HSE06 hybrid DFT gives CaAg in Cmcm a volume of 27.8 Å³/atom. Measurements on it find a volume of 27.05 Å³/atom (diffraction).